Computed values

Compound  Symmetry  Functional  V/N [Å^3/atom]  experiment
InLa6Mg  P1, No. 1  PW91  34  -
Mo4Ti  I4/m, No. 87  EAM (force field)  16  -
NbW2S4Se2  Cm  PBE+D3(BJ)  18  -
ordered Cd0.2Hg0.8Se  I-4m2, No. 119  DFT (PBE)  31  -
ordered Mg0.5Cd0.5Se  P3m1, No. 156  DFT (PBE)  28  -
TaNbC2  P4/mmm  PET-OMAD-S (machine-learned potential)  11  -
SnPbSe2  P4/mmm  DFT (PBEsol)  27  -
CdZn3Te2Se2  Fmm2, No. 42  r2SCAN meta-GGA  27  -
TiCuRbN2  P-4m2, No. 115  MACE-MPA-0 (machine-learned potential)  17  -
In5Ag2  C2/m, No. 12  DFT (PBEsol)  22  -
Fe3Mn2  Fmmm, No. 69  MEAM (force field)  12  -
Nb2O5  P2/m, No. 10  DFT-LDA  14  Nb2O5 (C2/c): volume = 11.91 Å³/atom (diffraction)